## tetragonal Ag6SiSO8 (No. 141), point defect Cu_Ag (5-fold site), 1 in 12
PBE0 results
calculated gap between filled and empty levels: 1.904 eV

## CsCl-type LaAg, (110)-oriented surface, 10.6 Å film
HSE06 hybrid DFT results
calculated band gap: 0.0 eV
experimental value: bulk LaAg (Pm-3m): band gap = 0 eV (a metal, no gap)

## Y3ScIr4 (P4/mmm), neutral Sc vacancy, 32-atom cell
DFT (PBEsol) results
remark: doubtful
density of states within about 0.4 eV of the Fermi level: 0.377 states/eV per atom

## rhombohedral Y2Ga2Se (No. 166), point defect Te_Se, 1 in 7
r2SCAN meta-GGA results
substitution energy: 1.0 eV

## tetragonal Ti2RuFe2IrZn2 (No. 115)
DFT (PBEsol) results
lattice constant a: 4.192 Å
lattice constant c: 5.928 Å
density: 10.06 g/cm³
mean distance to the nearest neighbour: 2.559 Å
mean distance from Zn to its 8 nearest neighbours: 2.567 Å

## cubic Ba2SnBiO6 (No. 225), point defect Sn_Bi^0, 40-atom cell
r2SCAN meta-GGA results
density of states within about 0.4 eV of the Fermi level: 0.089 states/eV per atom

## tetragonal AgIn3As2Se2 (No. 115), point defect v_As^0, 32-atom cell
SG4 results
calculated gap between filled and empty levels: 0.000 eV

## CoI3 (C2/m), Br substituting for I (site 1 of 2), 1 in 24
HSE06 hybrid DFT results
calculated widest gap near the Fermi level: 1.610 eV
calculated gap between filled and empty levels: 1.610 eV

## Ba2NiO4 (I4/mmm), neutral Ba interstitial, 35-atom cell, from the pure elements
DFT (PBEsol) results
formation energy: 0.5 eV

## fergusonite gadolinium tantalate (No. 15), point defect N_O (3-fold site), 1 in 16
DFT (PBEsol) results
net spin moment of the cell: 29 μB
largest spin moment on one atom: 6.874 μB

## Li2HOCl (P4mm)
rVV10 results
volume: 12 Å³/atom

## tetragonal SnHg3Se4 (No. 121)
DFT (PBEsol) results
volume: 31 Å³/atom